DFT results

[DFT-PBE] BiBrI₂Sb₂ (space group P2₁, monoclinic): enthalpy of formation = -0.2 eV per atom
[MACE-MPA-0 (machine-learned potential)] GeMgO₆SiZn (space group R3, rhombohedral): enthalpy of formation = -2.3 eV per atom
[DFT-PBE] GaScN2 (space group R3m) (remark: doubtful: it includes the strain energy of another functional's geometry): enthalpy of formation = -1.0 eV per atom
[PBE+D3(BJ)] AsCa₂Cd₂I₂Sb (space group Fmm2, orthorhombic): enthalpy of formation = -0.7 eV per atom
[DFT-r2SCAN] HfO₄Si (space group F4̄3m, cubic) (remark: doubtful: it includes the strain energy of another functional's geometry): enthalpy of formation = -3.3 eV per atom; vs experiment: HfO4Si (I41/amd): formation enthalpy -2050 kJ/mol (powder, 298 K, drop solution calorimetry)
[DFT-PBE] Cd₂STe₆Zn₅ (space group R3m, rhombohedral): enthalpy of formation = -0.4 eV per atom
[RPBE] wurtzite AlN (space group P63mc) (remark: doubtful: it includes the strain energy of another functional's geometry): enthalpy of formation = -1.3 eV per atom; vs experiment: formation enthalpy -318 kJ/mol (298.15 K)
[DFT-PBE] orthorhombic Ge₂Mo: enthalpy of formation = -0.2 eV per atom
[r²SCAN+D4] tellurobismuthite (Bi₂Te₃), 2D form, number of layers: 1: enthalpy of formation = -0.2 eV per atom
[DFT (LDA)] Fe₃Ge₆HfMn₃ (space group P2, monoclinic) (remark: doubtful: it includes the strain energy of another functional's geometry): enthalpy of formation = -0.3 eV per atom
[DFT (LDA)] Pd₄Si₂Zr₃ (space group P6̄2m, hexagonal) (remark: doubtful: it includes the strain energy of another functional's geometry): enthalpy of formation = -0.9 eV per atom
[PBE+D3(BJ)] Mo₂S₃Se₃W (space group Cm, monoclinic), 2D form, number of layers: 1: enthalpy of formation = -0.7 eV per atom
[DFT-PBEsol] Cl₃RbTl (space group Fm3̄m, cubic): enthalpy of formation = -1.3 eV per atom
[MACE-MPA-0 (machine-learned potential)] N₅Sc₄Y (space group I4/m, tetragonal): enthalpy of formation = -1.9 eV per atom
[DFT-r2SCAN] AlAs₂Ga₃N₂ (space group Cmm2, orthorhombic) (remark: doubtful: it includes the strain energy of another functional's geometry): enthalpy of formation = -0.4 eV per atom
[MACE-MPA-0 (machine-learned potential)] Co3Ni (space group P4/mmm): enthalpy of formation = 0.0 eV per atom
[MACE-MPA-0 (machine-learned potential)] BiGeSbSe₄ (space group R3m, rhombohedral) (remark: doubtful: it includes the strain energy of another functional's geometry): enthalpy of formation = -0.3 eV per atom
[MACE-MPA-0+D3(BJ) (machine-learned potential)] Ge2AsP (space group Cm): enthalpy of formation = 0.0 eV per atom
[PBE+D3(BJ)] MoSeTe (space group Pm): enthalpy of formation = -0.4 eV per atom
[DFT-r2SCAN] C₅Si₆Sn (space group P31m, trigonal): enthalpy of formation = 0.3 eV per atom
[SevenNet-0 (machine-learned potential)] 3R-CaSi₂: enthalpy of formation = -0.4 eV per atom; vs experiment: CaSi2 (C12, R-3m): formation enthalpy -151 kJ/mol (298 K)
[DFT (LDA)] HfS₈Sn₂Zr (space group Pm, monoclinic) (remark: doubtful: it includes the strain energy of another functional's geometry): enthalpy of formation = -1.1 eV per atom
[DFT-PBEsol] AsNb₄P₃ (space group C2, monoclinic): enthalpy of formation = -1.0 eV per atom
[DFT (LDA)] BiGeSbTe₄ (space group R3m, rhombohedral): enthalpy of formation = -0.1 eV per atom
[MACE-MPA-0+D3(BJ) (machine-learned potential)] Bi₂MnTe₄ (space group R3̄m, rhombohedral), 2D form, number of layers: 1: enthalpy of formation = -0.1 eV per atom
[r²SCAN+SOC] AuCu3-type Bi₃La (remark: doubtful: it includes the strain energy of another functional's geometry): enthalpy of formation = -0.6 eV per atom
[PET-OMAD-S (machine-learned potential)] AuBi₄CuSn₄ (space group C2, monoclinic): enthalpy of formation = 0.0 eV per atom
[DFT-PBE] wurtzite TeZn (remark: doubtful: it includes the strain energy of another functional's geometry): enthalpy of formation = -0.4 eV per atom; vs experiment: TeZn (zincblende, F-43m): formation enthalpy -119.2 kJ/mol (298 K)
[rev-vdW-DF2] CrPSe4 (space group C2/m), sheet, 1 layer: enthalpy of formation = -0.2 eV per atom
[DFT-PBE] Ag₄BaO₄Sr (space group I4̄m2, tetragonal) (remark: doubtful: it includes the strain energy of another functional's geometry): enthalpy of formation = -1.1 eV per atom
[PET-OMAD-S (machine-learned potential)] Ga₂In₂SSe₃, 2D form: enthalpy of formation = -0.5 eV per atom
[DFT-PBEsol] Al₂GaInO₆ (space group R3, rhombohedral): enthalpy of formation = -2.4 eV per atom